DFT results

monazite-type LaAsO4 [P21/c] / DD-r2SCANH / computed largest energy gap near the Fermi level 7.870 eV / computed energy separation between the highest filled and lowest empty states 7.870 eV
CaC4O4 [I41/amd], V_C^{0} defect (2-fold site), 36-site supercell / HSE06 hybrid DFT / computed largest energy gap near the Fermi level 3.160 eV / computed energy separation between the highest filled and lowest empty states 3.160 eV / net μ_spin per cell 2 Bohr magnetons / largest single-site spin moment (m_max) 0.700 Bohr magnetons
NaAlAsO4F [C2/c], neutral F vacancy, 32-atom cell / HSE06 hybrid DFT / computed largest energy gap near the Fermi level 3.524 eV / computed energy separation between the highest filled and lowest empty states 0.884 eV / net μ_spin per cell 1 Bohr magnetons / largest single-site spin moment (m_max) 0.065 Bohr magnetons
Rb2BaO2 [C2/m], N substituting for O, 1 in 14 / HISS (remark: doubtful: the moment doesn't fit the electron count, so bands are partly filled on this k-mesh) / computed largest energy gap near the Fermi level 0.826 eV / computed energy separation between the highest filled and lowest empty states 0.000 eV / net μ_spin per cell 2 Bohr magnetons / largest single-site spin moment (m_max) 1.749 Bohr magnetons
SrZnC2N4 [P21/m], Ge substituting for C (site 1 of 2), 1 in 8 / HSE06 hybrid DFT / computed largest energy gap near the Fermi level 3.396 eV / computed energy separation between the highest filled and lowest empty states 3.396 eV
Cd6HgSe7 [R3m], Hg_Cd^{0} defect (site 3 of 6), 42-site supercell / r2SCAN meta-GGA / computed largest energy gap near the Fermi level 0.517 eV / computed energy separation between the highest filled and lowest empty states 0.517 eV
Ca4Bi6O13 [Pm], K substituting for Ca, 1 in 8 / HSE06 hybrid DFT / computed largest energy gap near the Fermi level 1.737 eV / computed energy separation between the highest filled and lowest empty states 1.298 eV / net μ_spin per cell 1 Bohr magnetons / largest single-site spin moment (m_max) 0.256 Bohr magnetons [experiment: undoped Ca4Bi6O13 (Amm2): band gap = 2.82 eV (powder, diffuse reflectance)]
Mg2Cd3HgTe6 [P3m1] / AM05 / computed largest energy gap near the Fermi level 0.508 eV / computed energy separation between the highest filled and lowest empty states 0.508 eV
pyrochlore La2Zr2O7, Se_O defect (next to 4 La), site fraction 1/28 / TPSSh / computed largest energy gap near the Fermi level 4.832 eV / computed energy separation between the highest filled and lowest empty states 4.832 eV
NaBaHfNbO6 [F-43m], W_Nb defect, site fraction 1/4 / HSE06 hybrid DFT / computed largest energy gap near the Fermi level 3.386 eV / computed energy separation between the highest filled and lowest empty states 0.000 eV
CuSiO3 [Pmma] / GGA-PBEsol (remark: not the ground state; doubtful) / computed largest energy gap near the Fermi level 1.576 eV [experiment: CuSiO3 (dehydrated dioptase, R-3): band gap = 3.52 eV (powder, 300 K, UV-VIS reflectance)]
SrZrTeO6 [P312], V_O^{0} defect, 27-site supercell / DFT-LDA / computed largest energy gap near the Fermi level 2.105 eV / computed energy separation between the highest filled and lowest empty states 2.105 eV
Hg3PI3 [Pm], Tl_Hg defect (2-fold site), site fraction 1/12 / HSE06 hybrid DFT (remark: doubtful) / computed largest energy gap near the Fermi level 0.693 eV
Ag3SbSe3 [R-3], V_Sb^{0} defect, 28-site supercell / HSE06 hybrid DFT / computed largest energy gap near the Fermi level 0.835 eV / computed energy separation between the highest filled and lowest empty states 0.000 eV
Mg2Zn4SSe5 [P3m1], Zn_Mg^{0} defect (site 1 of 2), 48-site supercell / r2SCAN meta-GGA / computed largest energy gap near the Fermi level 2.113 eV / computed energy separation between the highest filled and lowest empty states 2.113 eV
LaOAt, V_At^{0} defect in a sheet, 24-site supercell / GGA-PBEsol / computed largest energy gap near the Fermi level 2.139 eV / computed energy separation between the highest filled and lowest empty states 0.277 eV